Calculated properties

At the LDA+U level, B2AsPO8 [I-4] (remark: doubtful) shows a hole effective mass (harmonic mean over directions) of 4.029 m_0. At the DFT-PBEsol level, CdHgSTe [P3m1] (-1% biaxial strain parallel to (0001)) shows an a-axis length of 4.329 Å, a lattice constant c of 7.231 Å, a calculated density of 6.688 g/cm^3, an average nearest-neighbour interatomic distance of 2.598 Å, a shortest Te–X distance (X in the first shell) of 2.755 Å and a distance from tellurium to the furthest atom in its first coordination sphere of 2.803 Å. According to r²SCAN+rVV10, Li5Cl4Br [I4/mmm] (at 12 GPa) has an average volume per atom of 13.9 Å3/atom. At the DFT (r2SCAN) level, Pt2Pd2GeSi [Cm] (+1.2% [010] uniaxial strain) shows an average DOS within approximately ±0.4 eV of the Fermi level of 0.327 states/eV per atom, a strain-induced change in total energy of 0.832 meV atom⁻¹ and a uniaxial stress (+ tensile, − compressive) of 1.185 GPa. According to MACE-MPA-0 (machine-learned potential), AlFeO3 [R3c] (remark: not the ground state) has a bulk modulus B0 of 188 GPa. At the DFT (r2SCAN) level, beta-palladium hydride (+0.8% biaxial strain parallel to (001)) shows an average volume per atom of 8.7 Å3/atom. In experiments on unstrained PdH (Fm-3m), the volume is 8.52 Å³/atom (diffraction). At the PBE+D3(BJ) level, PbSnO2S [I4mm] shows an average DOS within approximately ±0.2 eV of the Fermi level of 0.378 states/eV per atom. According to DFT-PBE, K5AuPAs [P6_3mc] (remark: doubtful: it includes the strain energy of another functional's geometry) has a ΔEf of -0.46 eV atom⁻¹. At the PET-OMAD-S (machine-learned potential) level, ZrNb2V3N6 [P3m1] (+2% uniaxial strain along [0001]) shows an average volume per atom of 9.7 Å3/atom. According to vdW-DF-C09, LiFeNbO4 [Imma] (+3% shear strain between [100] and [010]) has a net magnetic moment μ of 0.57 μ_B/atom. At the DFT (r2SCAN) level, a sheet of NbMoSe4 shows an average DOS within approximately ±0.2 eV of the Fermi level of 0.569 states/eV per atom. At the GW (G0W0@PBE) level, TiSiC2 [P3m1] shows a theoretical band gap of 1.62 eV. At the PBEsol+D3(BJ) level, Ga5PAs4 [Cm] shows a me* of 0.05 m_0. According to DFT-PBEsol, MnPtPdNi [Pmmm] has a calculated density of 12.97 g/cm^3, an average nearest-neighbour interatomic distance of 2.638 Å, an a-axis length of 3.665 Å, a cell length b of 3.795 Å, a lattice constant c of 3.822 Å and an average Mn-site bond length (12 nearest neighbors) of 2.659 Å. At the DFT-PBE level, BeTm2Co2Zn [P21/m] shows an average volume per atom of 16.0 Å3/atom. At the DFT-PBE level, Fe (iron) [I4/mmm] shows an a-axis length of 2.421 Å, a lattice constant c of 3.683 Å, a calculated density of 8.594 g/cm^3, an average nearest-neighbour interatomic distance of 2.421 Å, a shortest Fe–X distance (X in the first shell) of 2.421 Å and a distance from iron to the furthest atom in its first coordination sphere of 2.514 Å. Experiment gives Fe (α, bcc, Im-3m) a density of 7.87 g/cm³ (298 K). According to GFN1-xTB (tight binding), MgTi4O8 [R-3m] (+0.5% biaxial strain in the (0001) plane) has an average volume per atom of 9.9 Å3/atom. According to optB88-vdW, MgZnCo2F10 [C2] has a highest spin moment of any atom of 3.062 μB. At the PBE+D3(BJ) level, Mo4S2Se3Te3 [Pm] (+1.5% [100] uniaxial strain) shows an average volume per atom of 21.0 Å3/atom. According to SCAN, SbAlP2 [R3m] (remark: doubtful) has an average DOS within approximately ±0.2 eV of the Fermi level of 0.072 states/eV per atom. According to DFT-PBEsol, LuGaO3 [P3m1] (biaxially strained by -3.6% in the (0001) plane, cell otherwise fixed) (remark: doubtful) has an average nearest-neighbour interatomic distance of 1.941 Å. At the PET-MAD-S 1.6 (machine-learned potential) level, TaNb2CN2 [P-6m2] shows a single-crystal elastic constant C44 of 165.9 GPa. At the DFT-PBEsol level, FeCr2O4 [Fd-3m] (+2% uniaxial strain along [110]) (remark: doubtful) shows an average DOS within approximately ±0.4 eV of the Fermi level of 0.452 states/eV per atom and a DOS spin polarization near EF of 86.74 %. At the CHGNet 0.3.0+D3(BJ) (machine-learned potential) level, CrF2 (chromium difluoride) [P2_1/c] (-1.2% biaxial strain parallel to (100)) shows a strain-induced change in total energy of 0.675 meV atom⁻¹ and a mean in-plane normal stress in the tension-positive convention of -0.563 GPa.